At the PET-OMat-S (machine-learned potential) level, CoCu<sub>4</sub> in R-3m (remark: without LO-TO splitting) shows a maximum zone-center phonon frequency (no LO-TO splitting) of 257 1/cm.
At the hybrid DFT (HSE06) level, hafnon (HfSiO<sub>4</sub>) shows a V/N of 10.7 Å3/atom. In experiments on it, the volume is 10.73 Å³/atom (diffraction).
According to DFT-LDA, the (11-20) surface of CsRbZn2P2 in P-3m1 (10.2 Å film) has an E<sub>vac</sub> − E<sub>CBM</sub> of 2.52 eV.
According to DFT-LDA, the Zr<sub>4</sub>N<sub>3</sub> (100) surface in I4/mmm (11.4 Å thick film) has a near-Fermi-level density of states (DOS, window half-width ≈ 0.2 eV) of 0.529 states/eV per atom.
At the DFT (r2SCAN) level, a (110) film of Ti<sub>2</sub>MoAl (film thickness ~14 Å) shows an electron work function of 4.60 eV.
According to DFT (PBEsol), Hf5TaC6 in C2/m has a lowest zone-center optical phonon frequency (negative if imaginary) of 133.1 1/cm.
According to r²SCAN+rVV10, the (100) surface of Sc5Co2In4 in Pbam (3.7 Å film) has a computed band gap E<sub>g</sub> of 0.00 eV.
According to hybrid DFT (HSE06), AgZnPSO<sub>3</sub> in P1 has a ΔE<sub>f</sub> of -1.48 eV atom⁻¹.
At the PBEsol+DMFT level, K2PdO2 in Cmc21 shows a long-time d-shell moment in the paramagnet (maximum over sites) of 0.020 μ_B and a highest instantaneous on-site magnetic moment of the d electrons of 0.828 μ_B.
At the hybrid DFT (HSE06) level, the CaMoO<sub>4</sub> (110) surface in I4<sub>1</sub>/amd (5.2 Å thick film) shows a computed band gap E<sub>g</sub> of 5.63 eV. In the lab, bulk CaMoO4 (tetragonal scheelite, I41/a) shows a band gap of 3.79 eV (powder, UV-vis diffuse reflectance).
According to DFT (r2SCAN), K2Pd3Te4 in Fmmm has an electron effective mass of 0.43 m₀.
At the PET-OMat-S (machine-learned potential) level, HfZr4In in P2/m shows an incompressibility of 90 GPa.